{"compound": "Ru7Pt", "space_group": "Fmm2, #42", "method": "PET-MAD-S 1.6 (machine-learned potential)", "remark": "without LO-TO splitting", "highest zone-center phonon [cm-1]": 242}
{"compound": "Ba4PI5", "space_group": "Immm, #71", "method": "PET-OMAD-S (machine-learned potential)", "remark": "without LO-TO splitting", "highest zone-center phonon [cm-1]": 184}
{"compound": "Co5Al", "space_group": "P-62m, #189", "method": "DFT-PBEsol", "remark": "without LO-TO splitting", "highest zone-center phonon [cm-1]": 366}
{"compound": "SrSi2-type BaSi2", "expt.": "BaSi2 (orthorhombic, Pnma): highest zone-centre phonon 486 cm⁻¹ (film, Raman microscopy)", "method": "WC", "remark": "without LO-TO splitting", "highest zone-center phonon [cm-1]": 374}
{"compound": "YAgCuSn", "space_group": "F-43m, #216", "method": "optPBE-vdW", "remark": "without LO-TO splitting", "highest zone-center phonon [cm-1]": 155}
{"compound": "CdHg5S2Te4", "space_group": "P3m1, #156", "method": "SG4", "remark": "without LO-TO splitting", "highest zone-center phonon [cm-1]": 257}
{"compound": "NbNi3Ge2", "space_group": "P63/mmc", "method": "PET-OMat-S (machine-learned potential)", "remark": "without LO-TO splitting", "highest zone-center phonon [cm-1]": 268}
{"compound": "antiperovskite Ba3SnO", "space_group": "Pm-3m, #221", "system": "+3% uniaxial strain along [001], other dimensions held", "method": "MACE-MPA-0 (machine-learned potential)", "remark": "without LO-TO splitting", "highest zone-center phonon [cm-1]": 133}
{"compound": "Cs2TaOBr5", "space_group": "I4mm, #107", "method": "DFT-PBEsol", "remark": "without LO-TO splitting", "highest zone-center phonon [cm-1]": 914}
{"compound": "Pt3Ni5", "space_group": "P4/mmm, #123", "method": "EAM (force field)", "remark": "without LO-TO splitting", "highest zone-center phonon [cm-1]": 281}
{"compound": "SrSi4O9", "space_group": "C2, #5", "method": "MACE-MPA-0 (machine-learned potential)", "remark": "without LO-TO splitting", "highest zone-center phonon [cm-1]": 994}
{"compound": "CsHgZnSe2", "space_group": "Cmme", "method": "DFT-PBEsol", "remark": "without LO-TO splitting", "highest zone-center phonon [cm-1]": 213}
{"compound": "α-MnSO4", "method": "DFT-r2SCAN", "remark": "without LO-TO splitting", "highest zone-center phonon [cm-1]": 1233}
{"compound": "HfMnCrO6", "space_group": "P312, #149", "method": "MACE-MPA-0 (machine-learned potential)", "remark": "without LO-TO splitting", "highest zone-center phonon [cm-1]": 668}
{"compound": "MoCo2Al3", "space_group": "P4/mmm, #123", "method": "SevenNet-0 (machine-learned potential)", "remark": "doubtful: it relaxed to a cell whose proportions differ from the given one's by over 8%; without LO-TO splitting", "highest zone-center phonon [cm-1]": 368}
{"compound": "Ga2AlPAs2", "space_group": "P3m1, #156", "method": "GFN1-xTB (tight binding)", "remark": "without LO-TO splitting", "highest zone-center phonon [cm-1]": 361}
{"compound": "ordered Zn0.2Mg0.8Se0.2Te0.8", "space_group": "Imm2, #44", "method": "PET-OMat-S (machine-learned potential)", "remark": "without LO-TO splitting", "highest zone-center phonon [cm-1]": 290}
{"compound": "HfSiSe", "space_group": "P4/nmm, #129", "system": "+2% biaxial strain in the (100) plane, other dimensions held", "method": "DFT-PBEsol", "remark": "without LO-TO splitting", "highest zone-center phonon [cm-1]": 318}
{"compound": "Fe2Co5Ni3", "space_group": "P3m1, #156", "method": "PET-OMat-S (machine-learned potential)", "remark": "without LO-TO splitting", "highest zone-center phonon [cm-1]": 279}
{"compound": "HgCd6S7", "space_group": "R3m, #160", "method": "PET-OMat-S (machine-learned potential)", "remark": "without LO-TO splitting", "highest zone-center phonon [cm-1]": 281}
{"compound": "PbHg4S3Se2", "space_group": "C2/m, #12", "method": "PET-OMAD-S (machine-learned potential)", "remark": "without LO-TO splitting", "highest zone-center phonon [cm-1]": 216}
{"compound": "C28H16S2", "space_group": "P21/c, #14", "system": "at 4.5 GPa", "method": "r²SCAN+D3(BJ)", "remark": "without LO-TO splitting", "highest zone-center phonon [cm-1]": 3317}
{"compound": "Al6MoO12", "space_group": "R-3, #148", "method": "PET-OMAD-S (machine-learned potential)", "remark": "without LO-TO splitting", "highest zone-center phonon [cm-1]": 843}
{"compound": "C3H5N3O8", "space_group": "Cmc21, #36", "method": "r²SCAN+D3(BJ)", "remark": "without LO-TO splitting", "highest zone-center phonon [cm-1]": 3177}